First-principles data

Al3NbO7 in Cmcm; GGA-PBEsol; Voigt–Reuss–Hill shear modulus 50.15 GPa; Hill-averaged Young's modulus 128.3 GPa; Poisson's ratio (Voigt–Reuss–Hill average) 0.279; polycrystalline P-wave velocity 6.864 km/s; isotropic aggregate V_S 3.798 km/s
Na2CaSnSTe3 in Cm, monoclinic; r2SCAN meta-GGA; Voigt–Reuss–Hill shear modulus 5.09 GPa; Hill-averaged Young's modulus 14.17 GPa; Poisson's ratio (Voigt–Reuss–Hill average) 0.392; polycrystalline P-wave velocity 2.883 km/s; isotropic aggregate V_S 1.215 km/s
TaPtCu4 in F-43m, cubic; EAM (force field); Voigt–Reuss–Hill shear modulus 66.39 GPa; Hill-averaged Young's modulus 177.7 GPa; elastic stiffness constant C11 256.1 GPa; elastic stiffness constant C12 146.8 GPa; elastic stiffness constant C44 75.64 GPa; Poisson's ratio (Voigt–Reuss–Hill average) 0.338
Y2Co2Te in P-6m2, hexagonal; HSE06 hybrid DFT (remark: doubtful); Voigt–Reuss–Hill shear modulus 27.42 GPa; Hill-averaged Young's modulus 73.60 GPa; elastic stiffness constant C11 103.2 GPa; elastic stiffness constant C12 74.90 GPa; elastic stiffness constant C13 50.57 GPa; elastic stiffness constant C33 140.7 GPa
Ti5S4 in I4/m, tetragonal; PET-OMat-S (machine-learned potential); Voigt–Reuss–Hill shear modulus 53.63 GPa; Hill-averaged Young's modulus 136.1 GPa; elastic stiffness constant C11 148.9 GPa; elastic stiffness constant C12 92.34 GPa; elastic stiffness constant C13 50.02 GPa; elastic stiffness constant C33 199.3 GPa
W2RhCu in I4/mmm; MACE-MPA-0 (machine-learned potential); Voigt–Reuss–Hill shear modulus 80.17 GPa; Hill-averaged Young's modulus 221.3 GPa; elastic stiffness constant C11 370.8 GPa; elastic stiffness constant C12 333.2 GPa; elastic stiffness constant C13 239.5 GPa; elastic stiffness constant C33 404.9 GPa
NbCuSn in P6_3/mmc, hexagonal; PET-OMAD-S (machine-learned potential); Voigt–Reuss–Hill shear modulus 53.84 GPa; Hill-averaged Young's modulus 143.5 GPa; Poisson's ratio (Voigt–Reuss–Hill average) 0.333; polycrystalline P-wave velocity 4.833 km/s; isotropic aggregate V_S 2.420 km/s; Debye temperature from elastic constants 317.0 K
BaMgAuAg in R3m; MACE-MPA-0 (machine-learned potential); Voigt–Reuss–Hill shear modulus 16.93 GPa; Hill-averaged Young's modulus 43.00 GPa; elastic stiffness constant C11 64.92 GPa; elastic stiffness constant C12 26.42 GPa; elastic stiffness constant C13 15.15 GPa; elastic stiffness constant C33 45.08 GPa
WC-type NbN in P-6m2, hexagonal, P = 7.5 GPa; PET-OMAD-S (machine-learned potential); Voigt–Reuss–Hill shear modulus 200.3 GPa; Hill-averaged Young's modulus 499.8 GPa; elastic stiffness constant C11 560.1 GPa; elastic stiffness constant C12 203.7 GPa; elastic stiffness constant C13 181.3 GPa; elastic stiffness constant C33 732.2 GPa; vs experiment: NbN (hexagonal epsilon-NbN, P63/mmc) at ambient pressure: shear modulus = 200.5 GPa (ceramic, 300 K, ultrasonic interferometry); NbN (hexagonal) at ambient pressure: Young's modulus = 480 GPa
ZnIn2SnP4 in I-42m, tetragonal; MACE-MPA-0 (machine-learned potential); Voigt–Reuss–Hill shear modulus 29.11 GPa; Hill-averaged Young's modulus 76.43 GPa; elastic stiffness constant C11 92.07 GPa; elastic stiffness constant C12 54.60 GPa; elastic stiffness constant C13 56.40 GPa; elastic stiffness constant C33 93.58 GPa
YZn2Al3 in P6/mmm; PET-OMAD-S (machine-learned potential); Voigt–Reuss–Hill shear modulus 37.87 GPa; Hill-averaged Young's modulus 98.03 GPa; elastic stiffness constant C11 128.3 GPa; elastic stiffness constant C12 58.98 GPa; elastic stiffness constant C13 44.72 GPa; elastic stiffness constant C33 163.4 GPa
SrPt2SiAl in I-4m2, tetragonal; MACE-MPA-0 (machine-learned potential); Voigt–Reuss–Hill shear modulus 27.55 GPa; Hill-averaged Young's modulus 74.69 GPa; elastic stiffness constant C11 122.7 GPa; elastic stiffness constant C12 59.96 GPa; elastic stiffness constant C13 74.71 GPa; elastic stiffness constant C33 112.5 GPa